First-principles data

Crystal, Symmetry, Case, Method, Remark, Result, observed
Mg₄Na₂Cs₂As₃P, No. 107, -, GGA-PBEsol, -, electron effective mass 0.14 electron masses, -
Al₂S₃, No. 109, -, r²SCAN, -, lowest optical phonon at the zone centre (negative if imaginary) 92.65 cm⁻¹; lattice thermal conductivity along the c axis at 300 K 7.649 W/(m K), -
Al₄Ir₅Ta, No. 123, -, GGA-PBEsol, -, volume 13.8 Å³ per atom, -
VZrS₄, No. 8, -, r²SCAN+D3(BJ)+SOC, -, "density of states within about 0.2 eV of the Fermi level 0.333 states/eV per atom; largest spin moment on one atom 1.124 μB; largest orbital moment on one atom, in size 0.010 μB", -
B₂NP, No. 160, -, GFN1-xTB (tight binding), -, lowest optical phonon at the zone centre (negative if imaginary) 175.4 cm⁻¹, -
2H-WS₂, -, +6.75% shear deformation between [0001] and [11̄00], rev-vdW-DF2, without LO-TO splitting, highest zone-center phonon 434 cm⁻¹, "unstrained WS2 (P63/mmc): highest zone-centre phonon 438.3 cm⁻¹ (powder, 300 K, infrared reflectance)"
CdZnMgSe₃, No. 4, -, GGA-PBEsol, -, mean electronic relative permittivity 6.321; long-wavelength refractive index (mean over directions) 2.514, -
La₂Sc, No. 139, -, vdW-DF3-opt2, doubtful, mean Fermi velocity 2.480 10⁵ m/s, -
CsHO, No. 36, (001)-plane biaxial strain: -3%, HSE, -, lowest optical phonon at the zone centre (negative if imaginary) 51.63 cm⁻¹, -
VNbCN, No. 187, -, PET-OMat-S (machine-learned potential), -, bulk modulus 275 GPa, -
Zr2TiAu, P4/mmm, -1.6% biaxial strain in the (100) plane, PET-OMat-S (machine-learned potential), -, "energy relative to the unstrained cell 5.858 meV/atom; mean in-plane stress, positive in tension -2.898 GPa", -
Cd5ZnS4Se2, Pmm2, -, BEEF-vdW, -, volume 26.8 Å³ per atom, -